Computed values

At the PBEsol level, the (001) surface of Fe (Fm-3m) (5.1 Å film) (remark: doubtful) shows a mean NN distance of 2.368 angstrom, a geometric slab thickness excluding atomic radii of 3.295 angstrom and a shortest interatomic contact of 2.368 angstrom.
According to r2SCAN, the N_O defect (site 3 of 6) in ordered Ga₁.₅Al₀.₅O₃ (Cm, no. 8) (dopant: N, 8.33%) has a total spin magnetic moment of the cell of 1 Bohr magnetons and a maximum atom-resolved spin moment of 0.520 Bohr magnetons.
According to PBE, the N_H defect in V₂H (divanadium hydride) (I4₁/amd, no. 141) (dopant: N, 25%) has a density of states N(E) averaged over approximately EF ± 0.4 eV of 0.572 states/eV per atom.
According to PBE+D4, BaCaF2Cl2 (Imma) (remark: doubtful: it includes the strain energy of another functional's geometry) has a formation enthalpy of -3.32 eV atom⁻¹.
According to PBEsol, Al5InAs6 (Cm) has a ρ of 4.083 g cm⁻³, a mean NN distance of 2.467 angstrom, a lattice parameter a of 7.035 angstrom, a lattice parameter b of 12.19 angstrom, a lattice constant c of 7.036 angstrom and a conventional unit cell angle β of 109.5 degrees.
According to PBE, the (100) surface of anatase titanium(IV) oxide (I4₁/amd, no. 141) (slab thickness = 3.8 Å) has a surface energy σ of 0.44 J m-2. Measurements on TiO2 (anatase, I41/amd) find a mean surface energy of 0.7 J/m².
At the PBE level, the Nᵢ (q = 0) defect in Al₄GaYN₆ (Cm, no. 8) (36-atom supercell, elemental reference states) (remark: doubtful: it includes the strain energy of another functional's geometry) shows an energy of formation of 3.44 eV.
According to PBEsol+D3(BJ), a sheet of rhombohedral BiI3 (R-3) (2 layers) has a calculated minimum direct band gap of 2.384 eV. As measured, bulk BiI3 (R-3) has a smallest direct gap of 1.96 eV (single crystal, spectroscopic ellipsometry).
At the MACE-MPA-0 (machine-learned potential) level, Li₄SO₃ (P3m1, no. 156) shows a highest Γ-point phonon frequency of the simulation cell of 740.0 1/cm.
According to BLYP, the (112̄0) surface of Si₂CGe (R3m, no. 160) (slab thickness = 10.1 Å) (remark: doubtful: it includes the strain energy of another functional's geometry) has a surface energy σ of -0.20 J m-2.
According to rev-vdW-DF2, PtCo (R3̄m, no. 166) has a net spin moment of 1.05 μ_B/atom. Experiment gives PtCo (L1_0, P4/mmm) a saturation moment per atom of 0.95 μB (sample only partially ordered, neutron diffraction).
According to PET-OMat-S (machine-learned potential), ordered Ta₀.₅Nb₀.₅C (C2, no. 5) has a formation enthalpy of -0.15 eV atom⁻¹.
According to r2SCAN, ordered W₀.₅Mo₀.₅N (P3m1, no. 156) has a density of states N(E) averaged over approximately EF ± 0.4 eV of 0.644 states/eV per atom.
At the PBEsol+D3 level, an isolated sheet of brucite MgH₂O₂ (P3̄m1, no. 164) (5-layer-thick film) (remark: doubtful) shows an electron effective mass m* of 0.61 mₑ.
According to LAK, Al₂GaN₃ (Cm, no. 8) (remark: doubtful: it includes the strain energy of another functional's geometry) has a formation enthalpy of -1.30 eV atom⁻¹.
At the mBJ level, SnMgP₂ (I4̄2d, no. 122) shows a calculated widest band gap in the vicinity of the Fermi level of 2.129 eV and a calculated ε(lowest unoccupied) − ε(highest occupied) of 2.129 eV.
According to LDA, the (100) surface of polar orthorhombic zirconium(IV) oxide (slab thickness = 7.9 Å) has an electron affinity (EA) of 4.27 eV. Experimentally, ZrO2 (phase not stated) has an electron affinity of 2.5 eV.
According to PBE, ZrTi3O8 (C2/m) has a formation enthalpy of -3.11 eV atom⁻¹.
According to LDA (VWN), Al₂AgCuSc₄ (P4/mmm, no. 123) (remark: doubtful: it includes the strain energy of another functional's geometry) has an energy of mixing ΔE_mix (reference states: Sc₂CuAl and Sc₂AgAl, both in space group Fm3̄m) of -0.802 meV per atom.
According to PBE0, the Pd_Na (q = 0) defect in PdNa₂C₂ (P3̄m1, no. 164) (biaxially strained by -2% in the (0001) plane (ordered-cell indices), supercell of 30 atoms) has a calculated ε(lowest unoccupied) − ε(highest occupied) of 1.151 eV and a maximum atom-resolved spin moment of 0.489 Bohr magnetons.
According to PBEsol, NiCoGe₄ (R3̄m, no. 166) has a density of states N(E) averaged over approximately EF ± 0.4 eV of 0.361 states/eV per atom.
According to PBE+D3(BJ), the Hᵢ (q = 0) defect in NiAs-type CuSn (P6₃/mmc, no. 194) (32-atom simulation cell, Cu-rich chemical potentials) (remark: doubtful: it includes the strain energy of another functional's geometry) has an energy of formation of 0.92 eV.
At the RPBE level, ordered Cd₀.₅Zn₀.₅Te (P4̄m2, no. 115) shows a hole effective mass mh* harmonically averaged over directions of 0.166 mₑ.
At the PBE level, the (100) surface of RuWO₄ (Cmmm, no. 65) (slab thickness = 10.1 Å) shows a WF of 5.35 eV.
According to HSE06@PBE, Ga₃P₂As (Imm2, no. 44) has a calculated minimum direct band gap of 1.851 eV.
At the PBEsol+D3 level, the (101̄0) surface of ZnO (zinc monoxide) (slab thickness = 5.7 Å) shows an electron affinity (EA) of 4.41 eV. In the lab, it shows an electron affinity of 4.6 eV (single crystal, (10-10) face, sputtered and annealed, extrapolated to time zero after annealing, ARUPS).
According to HSE06, the V_Sb (q = 0) defect (site 4 of 4) in Al₃AsSb₂ (P3m1, no. 156) (36-atom host supercell) has a calculated ε(lowest unoccupied) − ε(highest occupied) of 0.000 eV, a total spin magnetic moment of the cell of 1 Bohr magnetons and a maximum atom-resolved spin moment of 0.067 Bohr magnetons.
At the PBEsol level, the Sb_Sn defect in SnNaN (P6₃mc, no. 186) (dopant: Sb, 25%) (remark: doubtful) shows a total spin magnetic moment of the cell of 0.259 Bohr magnetons and a maximum atom-resolved spin moment of 0.079 Bohr magnetons.
According to GFN1-xTB (tight binding), ordered Sn₀.₂₅Si₀.₇₅ (P3m1, no. 156) has a mean atomic volume of 24.1 A^3/atom.
According to HSE06@PBE, Zn₂MgO₃ (P3̄m1, no. 164) (+3% in-plane biaxial strain, (0001)-oriented (pseudocubic {111})) has a calculated widest band gap in the vicinity of the Fermi level of 3.554 eV and a calculated ε(lowest unoccupied) − ε(highest occupied) of 3.554 eV. As measured, Zn2MgO3 (alloy, P63mc) has a band gap of 3.99 eV (film, optical transmission).
According to MACE-MPA-0+D3(BJ) (machine-learned potential), the Y_La (q = 0) defect in Al₂YLaO₆ (R32, no. 155) (40-atom supercell, elemental reference states) has an energy of formation of 0.23 eV.
According to PW91, the (110) surface of TaZrC₂ (P4/mmm, no. 123) (slab thickness = 6.9 Å) has a density of states N(E) averaged over approximately EF ± 0.2 eV of 0.289 states/eV per atom.